First-principles data

## HfTiN2 (P4/mmm), +1% biaxial strain in the (001) plane
LAK results
remark: doubtful
strain-induced change in total energy: 4.548 meV/atom

## ordered TiSe1.5S0.5, 2D sheet, +3% in-plane biaxial strain
DFT-HSE06 results
IP: 6.94 eV

## RbCa4AsO3 (P-6m2), ε_[0001] = +0.8%, uniaxial
HSE06@PBE results
calculated VBM–CBM gap: 2.02 eV

## Li2PdH4 (I4/mmm)
DFT-PBEsol results
effective mass of electrons: 0.33 m_e

## ordered In0.2Al0.8P0.6As0.4 (R3m), (0001)-plane biaxial strain: +0.8%
GFN1-xTB (tight binding) results
strain-induced change in total energy: 1.166 meV/atom
average in-plane normal stress (+ tensile, − compressive): 1.039 GPa

## ordered CoGe1.75Si0.25 (C2), ε_[100] = +1.5%, uniaxial
DFT-PBE results
distance from silicon to the furthest atom in its first coordination sphere: 2.427 Å
⟨ε_⊥⟩: -0.365 %

## MnIn2TiO6 (P-6m2), -1% uniaxial strain along [11-20]
DFT (LDA) results
volume per atom: 11.3 Å³/atom

## cubic CaZrO3 (Pm-3m)
DFT (LDA) results
effective mass of electrons: 0.49 m_e

## P (Cmce), at 2 GPa
vdW-DF-C09 results
average DOS within approximately ±0.4 eV of the Fermi level: 0.137 states/eV per atom

## VSe2O6 (P2_1/c)
PBE+U results
a-axis length: 5.258 Å
unit cell dimension b: 7.113 Å
unit-cell parameter c: 9.242 Å
conventional-cell β: 124.1 deg

## TiSiC2 (P3m1)
DFT-r2SCAN results
effective mass of electrons: 0.90 m_e

## Tl5MnO4 (Pmn2_1)
DFT-r2SCAN results
net magnetic moment μ: 0.40 μB/atom

## RbPb2PBr2 (P-6m2), (0001) plane strained biaxially by +2%, remaining dimensions unchanged
DFT-PBEsol results
strain-induced change in total energy: 4.768 meV/atom
average in-plane normal stress (+ tensile, − compressive): 1.230 GPa

## ordered HgS0.125Se0.375Te0.5 (C2/m)
optB88-vdW results
volume per atom: 27.0 Å³/atom

## ordered Hf0.5Ti0.5Se2 (I-4m2), at a pressure of 5 GPa
DFT-PBE results
volume per atom: 22.4 Å³/atom

## ordered AlIn0.5Ga0.5O3 (R3)
SevenNet-l3i5 (machine-learned potential) results
remark: without LO-TO splitting
highest Γ-point phonon frequency: 670 cm^-1

## HfWO5 (I4mm)
DFT-r2SCAN results
remark: doubtful: it includes the strain energy of another functional's geometry
formation energy per atom: -2.74 eV/atom

## WMoSe4 (P-6m2), +0.5% biaxial strain in the (0001) plane
HSE06@PBE results
calculated VBM–CBM gap: 1.19 eV
experiment: Mo0.5W0.5Se2 (monolayer, P63/mmc): optical gap 1.57 eV (monolayer, 300 K, photoluminescence)

## Ge3Si11 (R3m)
GFN1-xTB (tight binding) results
softest optical mode frequency at q = 0 (negative if unstable): 44.03 cm^-1

## HfNbV2O8 (P2), ferromagnetic
DFT-PBE results
average DOS within approximately ±0.4 eV of the Fermi level: 0.442 states/eV per atom
spin polarisation in the vicinity of the Fermi level: 98.24 %
largest single-site spin moment (m_max): 1.225 μB

## Ti2NbAlC2 (P3m1)
DFT-PBEsol results
remark: doubtful: it includes the strain energy of another functional's geometry
formation energy per atom: -0.79 eV/atom

## AlB2-type ThAl2, ε_[0001] = +2.4%, uniaxial
r2SCAN+rVV10 results
remark: doubtful
Fermi-surface average of v_F: 4.688 10⁵ m/s

## ordered Si0.5Ge0.5 (Cm)
DFT-r2SCAN results
calculated VBM–CBM gap: 0.76 eV
experiment: Si0.5Ge0.5 (alloy, amorphous): optical gap 1.43 eV (film, hydrogenated a-Si,Ge:H, about 50 at.% Ge, magnetron sputtered, Tauc plot)

## ordered Cd0.5Mg0.5S0.5Te0.5 (R3m)
DFT-PBE results
remark: doubtful
total (electronic + ionic) dielectric constant: 9.7